Formula, Space group, Case, Functional, Remark, Result, expt.
potassium dithioferrate (KFeS₂), "C2/c, #15", -, r2SCAN, -, largest atomic moment 3.24 μB; magnetisation 0.00 T, "ordered moment 2.43 μB (powder, for Fe, neutron diffraction)"
Pd-In compound PdIn, "Pm-3m, #221", -, PBEsol, -, volume 17.1 Å³/atom, -
iron fluoride Fe₂F₇, "Imma, #74", -, r2SCAN+U, -, largest atomic moment 4.10 μB; magnetisation 0.09 T; lead of parallel spins over the best other order -52 meV per magnetic atom, -
Tl₂LaSbS₄ (20-1), "C2, #5", -, r2SCAN+rVV10, -, surface energy 0.37 J/m2, -
Cu-Zn-In compound Cu₃Zn₃In, "I4mm, #107", (001) face, r2SCAN, -, surface energy 0.68 J/m2, -
platinum tin sulfide PtSnS₄, "R-3m, #166", -, r2SCAN+rVV10, -, volume 21.2 Å³/atom, -
(ClF2)(PF6), P-1, (010) surface, r2SCAN+rVV10, -, surface energy 0.16 J/m2, -
bismuth platinum selenide BiPtSe, "P2₁3, #198", -, r2SCAN+rVV10, -, shear modulus 37 GPa; Young's modulus 101 GPa, -
scandium tantalum oxide ScTa₃O₆, "P6₃/mcm, #193", -, r2SCAN, -, bulk modulus 185 GPa, -
Ca3MgTa2N6, C2/m, -, HSEsol, -, computed least direct gap 2.26 eV; density 6.86 g/cm³; energy above competing phases -8 meV/atom, -
Co-Ni-Pt compound Co₂NiPt, "P4₂/mmc, #131", -, r2SCAN, -, bulk modulus 221 GPa, -
lanthanum molybdenum oxide La₅Mo₂O₁₂, "C2, #5", -, r2SCAN+U, -, bulk modulus 136 GPa, -
GaVO4, Cc, -, r2SCAN, -, "electronic permittivity 3.19; lowest optical vibration at Γ 63 cm⁻¹; highest vibration at Γ, with the longitudinal shift 1013 cm⁻¹", -
Li₁₅Mg₉Pd₁₁AgSn₁₂, "P3m1, #156", -, r2SCAN+rVV10, -, formation energy -0.56 eV/atom, -
Fe-Cu-Al compound FeCu₃Al₆, "P-3m1, #164", -, r2SCAN, -, density 4.73 g/cm³; energy above competing phases -6 meV/atom; cohesive energy 4.04 eV/atom; states at Fermi level 0.22 per eV per atom, -
V₇SbO₂₀, "P4/n, #85", -, r2SCAN+rVV10, -, net magnetic moment 0.00 μB/atom, -
LaNbO₃(TeO₃), "P-1, #2", -, HSE06, -, net magnetic moment 0.00 μB/atom, -
Sc₃ZrRh₄SbTe₃, "P-42m, #111", -, r2SCAN+rVV10, -, net magnetic moment 0.00 μB/atom, -
SrScSi, P4/nmm, -, PBEsol, -, bulk modulus 46 GPa, -
ThTi3O8, P2/c, -, HSE06, -, computed least direct gap 4.49 eV; computed band gap with spin-orbit coupling 4.40 eV; density 6.13 g/cm³; energy above competing phases 35 meV/atom, -
thallium cadmium oxide Tl₂CdO₂, "P-3m1, #164", -, r2SCAN+rVV10, -, formation energy -0.93 eV/atom, -
RuC2O2F2, Cmce, -, BSE on r2SCAN, -, linear dichroism of the O K edge 10.23 Mb; depth of the O K edge's first peak under the conduction band by the Bethe-Salpeter equation 3.8 eV, -
indium aluminum antimonide InAl₃Sb₄, "P3m1, #156", -, HSE06, -, computed band gap 1.20 eV, -
rutile-type zirconia, -, -, r2SCAN, -, formation energy -3.68 eV/atom, "ZrO2 (monoclinic, P21/c): formation enthalpy -1100.6 kJ/mol (298 K)"
calcium titanium vanadium oxide CaTiV₂O₈, "P2₁/m, #11", temperature: 300, Boltzmann equation in r2SCAN, -, "mean width of the phonons, as a share of their frequency, at 300 K by the Boltzmann equation in r2SCAN 9.26 %", -
La₃Al₅O₁₂ garnet, -, -, r2SCAN, the crystal is unstable, energy given off in reacting with ice 1.70 eV per molecule, -
Cu3O4, P21/c, -, r2SCAN+U, -, largest atomic moment 0.60 μB; magnetisation 0.00 T, -
K₂Ge₂O₃, "I2₁3, #199", -, r2SCAN, -, shear modulus 21 GPa; Young's modulus 52 GPa, -
CdZn₂TeIBr₃, "Imm2, #44", -, r2SCAN, -, shear modulus 7 GPa; Young's modulus 18 GPa, -
antifluorite magnesium silicide (111), -, -, r2SCAN, -, ionization energy 3.36 eV, -
rhombohedral Sb2Te3, R-3m, -, r2SCAN+D4, -, net magnetic moment 0.00 μB/atom, -
SrGe₃Si₄, "R-3m, #166", -, "r2SCAN, with independent particles", -, film's extinction coefficient k at 365 nm 2.38; film's refractive index n at 365 nm 4.22, -